Simulation summary

AuInNi2 [P4/mmm, #123]; DFT (r2SCAN); cell parameter a 4.009 angstrom; unit cell dimension c 3.586 angstrom; volumetric mass density 12.36 g/cm3; average nearest-neighbour interatomic distance 2.689 angstrom
PrGaO3 (praseodymium gallate) [Pm-3m, #221]; DFT (r2SCAN); formation energy per atom -2.86 eV/atom
MoO6SrTe [P312, #149]; hybrid DFT (HSE06); computed Eg^dir 2.026 eV; hole eff. mass (directional harmonic avg.) 1.503 m_0
Ca2HfS2Se2 [I4/mmm, #139]; PET-OMat-S (machine-learned potential); formation energy per atom -1.63 eV/atom
AgCN (silver cyanide) [P6mm, #183]; rev-vdW-DF2 (remark: without LO-TO splitting); top zone-centre optical mode 2244 cm⁻¹ [lab value: AgCN (R3m): highest zone-centre phonon 2164 cm⁻¹ (powder, infrared spectroscopy)]
CdF6Pb [R-3, #148]; HSE06+BSE; n(589 nm) with excitonic effects 1.914
Ni5Zn [P6/mmm, #191]; DFT-PBEsol; volume 11.8 Å³/atom
CdPbSe2 [P3m1, #156], under 2 GPa; hybrid DFT (HSE06); computed bandgap energy 1.44 eV